DFT results

V5Pt (Cmmm) | HISS | DOS within ~0.2 eV of EF: 0.375 states/eV per atom
YRuRhAs2 (I-4m2, No. 119) | PET-MAD-S 1.6 (machine-learned potential) (remark: without LO-TO splitting) | highest-frequency Γ mode without LO–TO splitting: 264 cm⁻¹
Mg5Co (P4/mmm, No. 123) | EAM (force field) (remark: doubtful: it relaxed to a cell whose proportions differ from the given one's by over 8%) | B0: 43 GPa
RbKNaSb (F-43m, No. 216) | DFT-PBEsol | elastic constant C44: 8.53 GPa | Voigt-Reuss-Hill Poisson ratio ν_VRH: 0.293 | longitudinal sound speed in the polycrystalline material: 2.864 km s⁻¹ | aggregate shear-wave velocity VS: 1.548 km s⁻¹ | Debye temperature from elastic constants: 159.3 K
TiNb5 (C2/m, No. 12) | DFT-r2SCAN | mean atomic volume: 18 Å^3/atom
BaMgCu2P2 (P-3m1), +1% biaxial strain in the (11-20) plane | LDA (VWN) | DOS within ~0.2 eV of EF: 0.129 states/eV per atom
Li3RhO4 (Cmmm), -1% biaxial strain in the (010) plane | DFT-HSE06 | mean atomic volume: 9 Å^3/atom
Ti2Mo2Pt (I4/mmm, No. 139) | rSCAN | computed electronic band gap: 0.0 eV
CoNi5 (Cmmm, No. 65), at the lattice parameters of CoCu5 | DFT-PBEsol | magnetic moment per atom: 0.8 μB per atom
MgZrIrIn (F-43m, No. 216), +1.5% strain applied along the [110] axis | DFT (LDA) | strain energy per atom: 1.690 meV/atom | uniaxial normal stress (compression negative): 2.122 GPa
AgBC4N4 (P-43m, No. 215), +0.75% strain applied along the [111] axis | DFT-r2SCAN | strain energy per atom: 0.046 meV/atom | uniaxial normal stress (compression negative): 0.097 GPa
Tl2Na2TiTe4 (C222, No. 21) | DFT-r2SCAN | directional harmonic mean hole mass ⟨1/mh*⟩⁻¹: 1.170 m_e
Li3PO4 (I-42m, No. 121) | GAM | conduction-band effective mass: 0.61 m_e
Hf4RhZn (P4/mmm, No. 123) | DFT-HSE06 | mean atomic volume: 19 Å^3/atom
Cs4Ca2Te3S (Cm), +1.5% shear strain between [001] and [010] | PET-OMat-S (machine-learned potential) | strain energy per atom: 0.013 meV/atom | shear stress: 0.027 GPa
MoRu (Pmma, No. 51) | DFT-HSE06 | minimum optical phonon frequency ω_min at the Γ point (imaginary modes negative): -62.44 cm⁻¹
AgHg2InTe4 (I-42m) | DFT-r2SCAN | highest Γ-point phonon frequency of the simulation cell: 160.6 cm⁻¹
Li2BaSe2 (P-3m1, No. 164) | r²SCAN+rVV10 | conduction-band effective mass: 0.62 m_e
Sc2RuIn (P4/mmm, No. 123), at p = 1.5 GPa | WC | computed electronic band gap: 0.0 eV
B4PAsSb2 (Amm2) | DFT (LDA) | conduction-band effective mass: 0.31 m_e
IrBiS (P213) | DFT-r2SCAN (remark: without LO-TO splitting) | highest-frequency Γ mode without LO–TO splitting: 329 cm⁻¹; vs observed: highest zone-centre phonon 328.8 cm⁻¹ (single crystal, 295 K, Raman)
CaRuCoAs2 (I-4m2, No. 119) | DFT-HSE06 (remark: doubtful: it relaxed to a cell whose proportions differ from the given one's by over 8%; without LO-TO splitting) | highest-frequency Γ mode without LO–TO splitting: 304 cm⁻¹
Sc2HfNbGe2 (P-4m2), on the lattice of Sc2TiNbGe2 | DFT-HSE06 (remark: without LO-TO splitting) | highest-frequency Γ mode without LO–TO splitting: 276 cm⁻¹
W2VMo (Fm-3m, No. 225) | TPSS | DOS within ~0.2 eV of EF: 0.461 states/eV per atom | mean magnitude of the group velocity on the Fermi surface: 6.838 10⁵ m/s
TiZr2S2Se4 (C2/m, No. 12), +2.25% biaxial strain parallel to (010) | rVV10 | mean atomic volume: 25 Å^3/atom
MgZn2N2 (P-3m1, No. 164), +2% biaxial strain parallel to (0001) | sX-LDA | computed smallest direct gap: 1.125 eV
TiMoNi (Fmmm, No. 69) | SevenNet-l3i5 (machine-learned potential) (remark: doubtful: it relaxed to a cell whose proportions differ from the given one's by over 8%; without LO-TO splitting) | highest-frequency Γ mode without LO–TO splitting: 337 cm⁻¹
Hf2ZrTi3N6 (C2/m), at 12 GPa | DFT-HSE06 (remark: without LO-TO splitting) | highest-frequency Γ mode without LO–TO splitting: 590 cm⁻¹
V2S5 (C2/c, No. 15), at the lattice parameters of Ta2S5 | DFT-PBEsol | DOS within ~0.4 eV of EF: 0.470 states/eV per atom
Ti4GeC2P (P-6m2, No. 187), at the lattice parameters of Hf4GeC2P | DFT-HSE06 | computed electronic band gap: 0.0 eV
AgNCO (P21/m, No. 11), -4.5% strain applied along the [100] axis | r²SCAN+D3(BJ) (remark: without LO-TO splitting) | highest-frequency Γ mode without LO–TO splitting: 2252 cm⁻¹; vs observed: unstrained AgNCO (P21/m): highest zone-centre phonon 2152 cm⁻¹ (powder, FT-IR absorption)
CaNb2Pt2 (I4/mmm, No. 139) | DFT-r2SCAN (remark: without LO-TO splitting) | highest-frequency Γ mode without LO–TO splitting: 210 cm⁻¹